HSE run on monoclinic Au1 Cl2 Cs1 I1 Rb3 [#6] (remark: doubtful) finished: hole mass (harmonic mean over directions) = 2.004 m_e
PET-OMat-S (machine-learned potential) run on YSn2N3 [P-3m1] finished: energy of formation = -0.20 eV/atom
PET-OMat-S (machine-learned potential) run on monoclinic Mo1 Ta4 Ti1 [#12], -0.75% uniaxial strain along [100] finished: lowest optical phonon at the zone centre (negative if imaginary) = 98.64 cm⁻¹
MACE-MPA-0 (machine-learned potential) run on β-beryllia finished: energy of formation = -2.89 eV/atom; vs expt.: BeO (wurtzite, P63mc): formation enthalpy = -609.6 kJ/mol (298 K)
MS-B86bl run on tetragonal Ag2 Fe1 Pd3 [#123] finished: energy of formation = -0.09 eV/atom
HSE run on tetragonal Al2 In1 P3 [#119], at 4 GPa finished: computed smallest direct gap = 2.481 eV
PET-OMat-S (machine-learned potential) run on tetragonal Ag1 La1 Na1 Y1 [#99] finished: elastic constant C44 = 15.66 GPa, Poisson's ratio (Hill average) = 0.251, longitudinal speed of sound in a polycrystal = 2.709 km/s, transverse speed of sound in a polycrystal = 1.562 km/s, elastic Debye temperature = 165.5 K
rVV10 run on trigonal BiSCl (bismuth sulfide chloride) [#156] finished: volume = 28.3 Å³/atom; vs expt.: BiSCl (Pnma): volume = 25.79 Å³/atom (diffraction)
PBEsol+SOC run on Ni6TaSb [Cmmm], on the lattice of Ni6BiSb finished: density of states within about 0.2 eV of the Fermi level = 0.604 states/eV per atom
HSE run on C40 tungsten disilicide finished: computed band gap = 0.38 eV; vs expt.: WSi2 (hexagonal, P6222): band gap = 0.4 eV (film, from temperature dependence of resistivity, resistivity versus temperature)
HSE run on CsKCaBrI3 [Imm2] finished: density = 3.397 g/cm³, mean distance to the nearest neighbour = 3.190 Å, lattice constant a = 5.667 Å, lattice constant b = 6.138 Å, lattice constant c = 18.91 Å, mean distance from the K site to its 9 nearest neighbours = 4.022 Å
GGA-PBEsol run on monoclinic Mg1 Pb2 Se6 Sn3 [#12] finished: bulk modulus = 52 GPa